First-principles data

PBEsol gives rhombohedral MgGa$_2$HfO$_6$ (space group #146) a static dielectric constant of 15.9.

PBEsol gives Mg2NiAu (space group Fm-3m) (on the lattice of Mg2NiCu) a total magnetic moment per atom of 0.00 μB per atom.

r2SCAN gives Cu2SiS3 (space group Imm2) a lowest Γ-point phonon frequency excluding acoustic modes (imaginary reported as negative) of 73.40 cm^-1, a mean phonon thermal conductivity κ$_{ph}$ at a temperature of 300 K of 6.660 W/m·K and a lattice thermal conductivity (κ$_{xx}$ + κ$_{yy}$ + κ$_{zz}$)/3 at 300 K with one isotope per element of 6.700 W/m·K. Measurements on Cu2SiS3 (high-temperature modification) find a thermal conductivity of 2.3 W/(m K) (sample with excess S).

AM05 predicts that LaRh2SiAs (space group I4mm) has a cell volume per atom of 17.4 Å^3/atom.

MS-B86bl gives NaYW2O8 (space group I-4) a formation energy per atom of -2.37 eV atom⁻¹.

SevenNet-0 (machine-learned potential) predicts that LaCr2Si2C (space group P4/mmm) (-0.5% uniaxial strain along [001]) has a strain-induced change in total energy of 0.168 meV per atom and a uniaxial stress (tension positive) of -0.752 GPa.

r2SCAN predicts that tetragonal Zn$_2$Cu (space group #129) ((001) biaxial strain, ε = -3.6%) (remark: doubtful) has a strain-induced change in total energy of 1.715 meV per atom.

PET-OMat-S (machine-learned potential) gives InAl3P2Sb2 (space group P-4m2) (remark: without LO-TO splitting) a top zone-centre optical mode of 373 cm^-1.

HSE06 predicts that tetragonal Y$_2$ZnGa (space group #123) has a calculated E$_{gap}$ of 0.00 eV.

PBEsol gives cubic CaAg$_2$In (space group #225) a cell volume per atom of 20.8 Å^3/atom.

HSE06 gives In2AlBP4 (space group I-42m) a calculated E$_{gap}$ of 1.81 eV.

r2SCAN gives tetragonal CsAgOsO$_4$ (space group #82) (remark: doubtful) a static dielectric constant of 6.5.

PBEsol predicts that Ta2NbWRu2 (space group Cmmm) (-3% uniaxial deformation along [001]) (remark: without LO-TO splitting) has a top zone-centre optical mode of 244 cm^-1.

PBEsol predicts that Na2LaScSeS3 (space group Pm) (-1% biaxial strain in the (010) plane) has a lowest Γ-point phonon frequency excluding acoustic modes (imaginary reported as negative) of 67.32 cm^-1, a mean high-frequency relative permittivity of 6.120 and a polarization-averaged long-wavelength refractive index of 2.474.

HSE06 predicts that tetragonal YCo$_2$Si$_2$ (space group #139) (in the unit cell of YAu$_2$Si$_2$) has a total magnetic moment per atom of 0.60 μB per atom.

PET-OMat-S (machine-learned potential) gives tetragonal NaAg$_2$Cl$_3$ (space group #139) a bulk modulus K of 35 GPa.

rMGGAC gives trigonal NbMoSeTe$_3$ (space group #156) (+3% biaxial (0001) strain at constant perpendicular cell length) an electronic DOS in a window of about ±0.2 eV centered on the Fermi energy of 0.265 states/eV per atom, a DOS spin polarization near E$_F$ of -64.17 % and a maximum local spin moment of 0.632 μ_B.

r2SCAN+D3(BJ) gives AsP7 (space group P1) a mean interatomic distance between arsenic and its 3 nearest neighbouring atoms of 2.345 Å.

Tersoff (force field) predicts that beta-BeO ((110) biaxial strain, ε = +4.5%) has a cell volume per atom of 8.4 Å^3/atom. In the lab, unstrained BeO (P42/mnm) shows a volume of 6.97 Å³/atom (diffraction).

PBEsol predicts that tetragonal BaTa$_2$P$_2$ (space group #139) has a formation energy per atom of -0.82 eV atom⁻¹.

r2SCAN-L predicts that orthorhombic In$_4$SiGeS$_2$Te$_4$ (space group #38) has an electronic DOS in a window of about ±0.4 eV centered on the Fermi energy of 0.404 states/eV per atom.

PBEsol predicts that tetragonal LaPt$_2$Al$_2$B (space group #123) has a formation energy per atom of -0.68 eV atom⁻¹.

PET-OMat-S (machine-learned potential) predicts that trigonal CrTiSi$_3$C$_5$ (space group #156) has a lowest Γ-point phonon frequency excluding acoustic modes (imaginary reported as negative) of 94.44 cm^-1.

HSE06 gives rhombohedral Sb$_2$InGaS$_6$ (space group #146) a cell volume per atom of 24.0 Å^3/atom.